According to PBE, cubic YK2IO6 [Fm-3m] has a net spin moment of 0.00 μB/atom. According to optB86b-vdW, orthorhombic bismuth oxide [Cmc21] has a volume of 18.5 Å³/atom. In the lab, Bi2O3 (P-421c) shows a volume of 16.88 Å³/atom (diffraction).